Task: estimate the PET-OMat-S (machine-learned potential) result for RuWCN in P-6m2 (at 6 GPa).
Answer: atomic volume 10 Å3/atom

Q: What does PBE give for Ba2FeNbO6 in P4/mmm (spins alternating (100) planes)?
A: The atomic volume is 14 Å3/atom.

Task: estimate the PBEsol result for CsCl-type AlRh.
Answer: atomic volume 13 Å3/atom

Task: estimate the PBEsol result for α-LiAlO2 in #166 (biaxially strained by +2.4% in the (0001) plane).
Answer: atomic volume 8 Å3/atom
Experiment gives unstrained LiAlO2 (P41212) a volume of 10.43 Å³/atom (345 K, diffraction).

Q: What does PBE give for PtNiCu6 in #123?
A: The atomic volume is 12 Å3/atom.

Task: estimate the PBE+D3 result for Ge5Sn3 in #156 (biaxially strained by -2% in the (11-20) plane).
Answer: atomic volume 27 Å3/atom

Task: estimate the PET-MAD-S 1.6 (machine-learned potential) result for In2Al4N5P in #156 (biaxially strained by -0.5% in the (0001) plane).
Answer: atomic volume 13 Å3/atom

Q: What does SevenNet-0+D3(BJ) (machine-learned potential) give for Al3As2Sb in P3m1 (-0.5% biaxial strain in the (0001) plane)?
A: The atomic volume is 25 Å3/atom.

Task: estimate the PBEsol result for Ti2VCN2 in #12 (biaxially strained by -1% in the (100) plane).
Answer: atomic volume 9 Å3/atom

Task: estimate the SevenNet-0+D3(BJ) (machine-learned potential) result for ScTaO4 in P21.
Answer: atomic volume 11 Å3/atom

Task: estimate the PBEsol result for rhombohedral Sb in #166 (biaxially strained by -1.2% in the (0001) plane).
Answer: atomic volume 29 Å3/atom
In the lab, unstrained Sb (R-3m) shows a volume of 30.21 Å³/atom (299 K, diffraction).

Q: What does vdW-DF-cx give for Ta2VMn in P2/m (-1% biaxial strain in the (001) plane)?
A: The atomic volume is 15 Å3/atom.

Task: estimate the PBEsol result for InGaAl2Se6 in #146.
Answer: atomic volume 22 Å3/atom

Q: What does PBE give for SnO2 in #137?
A: The atomic volume is 12 Å3/atom.
In experiments on SnO2 (P42/mnm), the volume is 11.97 Å³/atom (diffraction).

Q: What does PET-MAD-S 1.6 (machine-learned potential) give for InGaS2 in #23?
A: The atomic volume is 23 Å3/atom.

Task: estimate the CHGNet 0.3.0 (machine-learned potential) result for VTa2NbO8 in #65 (biaxially strained by -2% in the (010) plane).
Answer: atomic volume 12 Å3/atom

Q: What does LAK give for CsCl-type RuAl?
A: The atomic volume is 14 Å3/atom.
Experimentally, it has a volume of 13.39 Å³/atom (diffraction).

Q: What does LDA give for CoCuAl4 in #97?
A: The atomic volume is 14 Å3/atom.

Q: What does PBE give for rhombohedral Al4C3 in #166 (biaxially strained by +3% in the (11-20) plane)?
A: The atomic volume is 12 Å3/atom.
Measurements on unstrained Al4C3 (R-3m) find a volume of 11.42 Å³/atom (diffraction).

Q: What does PET-OMat-S (machine-learned potential) give for Ca3NiReSe7 in #107?
A: The atomic volume is 24 Å3/atom.

Task: estimate the PBE result for Zr2RuPtNi2Si4 in #21.
Answer: atomic volume 15 Å3/atom

Q: What does LDA give for Ga2Al2As3Sb in #6?
A: The atomic volume is 24 Å3/atom.

Task: estimate the LDA result for SnZnO2 in #115.
Answer: atomic volume 15 Å3/atom

Task: estimate the r2SCAN result for TlHg3 in #221.
Answer: atomic volume 28 Å3/atom
In experiments on TlHg3 (Pm-3m), the volume is 24.72 Å³/atom (diffraction).